Simulation summary

- FeSe in P63mc: PET-OMat-S (machine-learned potential) (remark: not the ground state) bulk modulus 34 GPa [lab value: FeSe (tetragonal, P4/nmm): bulk modulus = 30 GPa (high-pressure X-ray diffraction)]
- molybdenum rhenium sulfide MoReS₄, 2D sheet, both in-plane lattice constants changed by -3%: GGA-PBEsol mean distance to the nearest neighbour 2.372 Å, height between the outermost atoms 3.374 Å, shortest distance from S to its first shell of neighbours 2.362 Å, longest distance from S to its first shell of neighbours 2.418 Å
- ordered Sn₀.₅Ge₀.₅ in No. 119, under uniaxial strain of +3.6% in the [110] direction: GGA-PBE mean transverse strain -0.994 %
- rhenium phosphide ReP₂ in No. 194: GGA-PBEsol density 8.916 g/cm³, mean distance to the nearest neighbour 2.408 Å, lattice constant a 3.762 Å, lattice constant c 7.541 Å, mean distance from the P site to its 3 nearest neighbours 2.442 Å [lab value: ReP2 (cubic): density = 8.83 g/cm³]
- Sn2CTe6 in C222, at 3 GPa: r²SCAN volume 38.9 Å³/atom
- tantalum niobium carbide TaNb₃C₃ in No. 160, +1% (0001) biaxial strain: GGA-PBEsol density of states within about 0.2 eV of the Fermi level 0.376 states/eV per atom
- gallium indium nitride Ga₅InN₆ in No. 156, +0.5% (0001) biaxial strain: GFN1-xTB (tight binding) energy relative to the unstrained cell 0.408 meV/atom, mean in-plane stress, positive in tension 0.958 GPa
- MgZnSc4Se8 in F-43m, -1% biaxial strain in the (001) plane: GGA-PBEsol theoretical band gap 0.39 eV